Simulation summary

ordered Hf0.5Zr0.5CoAs [P-4m2, No. 115] / r2SCAN meta-GGA / volume per atom 16.1 A^3/atom
Bi2LaO4Br [P4/mmm, No. 123], uniaxially strained by +1.6% along [100] / r2SCAN+D3(BJ)-ATM / volume per atom 18.4 A^3/atom
Hf3MgAs4 [Pm-3m, No. 221] / vdW-DF3-opt1 / volume per atom 19.6 A^3/atom
α-Ti [P63/mmc] / DFT (PBEsol) / volume per atom 16.7 A^3/atom; vs experiment: volume = 17.64 Å³/atom (diffraction)
AlCa2Ba [P4/mmm, No. 123] / DFT (PBEsol) / volume per atom 36.0 A^3/atom
NiPtCo4 [P6/mmm, No. 191] / PET-OMat-S (machine-learned potential) / volume per atom 11.9 A^3/atom
ordered MgS0.4Te0.6 [I-4m2, No. 119] / DFT (PBEsol) / volume per atom 28.4 A^3/atom
Ti2ScN [Cmmm, No. 65] / r2SCAN+SOC / volume per atom 15.1 A^3/atom
chalcopyrite SnZnAs2 / DFT-LDA / volume per atom 24.3 A^3/atom; vs experiment: volume = 25.04 Å³/atom (diffraction)
Pd4AuGaP [P4/mmm] / DFT (PBEsol) / volume per atom 14.9 A^3/atom
ZnBaOTe [P3m1, No. 156] / HISS+SOC / volume per atom 25.6 A^3/atom
ordered Mg0.5Cd0.5S0.25Se0.75 [P3m1, No. 156] / HISS / volume per atom 26.4 A^3/atom
Ti4HfSc [P-6, No. 174] / PET-OMAD-S (machine-learned potential) / volume per atom 18.5 A^3/atom
SnLi2MgS4 [I-42m, No. 121] / HSE06 hybrid DFT / volume per atom 22.1 A^3/atom
Ga4PAs2Sb [Amm2] / r2SCAN+rVV10 / volume per atom 23.3 A^3/atom
Al2In3N2P3 [R3m, No. 160] / MACE-MPA-0 (machine-learned potential) / volume per atom 19.8 A^3/atom